Simulation summary

Calculations on BaSrI3 (space group Cmc2_1) with r2SCAN+rVV10 yield a crystal density of 4.81 g/cm³, an energy above the convex hull of competing phases of 28 meV atom⁻¹ and an E_coh per atom of 3.52 eV/atom.
With hybrid DFT (HSE06), we obtain for Tl2TaF7 (space group P-4m2) a theoretical energy band gap of 5.79 eV.
Calculations on SiO2 (space group I-42d) with DFT (r2SCAN) yield an atomic volume of 14.9 A^3/atom. Experimentally, SiO2 (P3121) has a volume of 12.56 Å³/atom (diffraction).
Calculations on Mn6Au2Sn (space group Cmcm) with DFT (r2SCAN) yield an atomic volume of 16.2 A^3/atom.
Calculations on GdClF2 (space group Cmcm) with DFT (r2SCAN) (remark: the magnetic order is undecided) yield a largest site-resolved magnetic moment of 6.89 μ_B, a saturation magnetisation μ_0M_s of 1.24 T and a magnetic energy difference ΔE = E_other − E_FM (lowest-energy other order) of 0.0 meV per magnetic atom.
With r2SCAN+U, we obtain for Na3Cr5O8 (space group P6_3/mmc) a formation enthalpy of -2.17 eV/atom.
Calculations on CuGeSeI (space group P3m1) with r2SCAN+rVV10 yield an atomic volume of 26.7 A^3/atom.
Calculations on BiCuOSe (space group P4/nmm) with r2SCAN+rVV10 yield a magnetic moment of 0.00 Bohr magnetons per atom.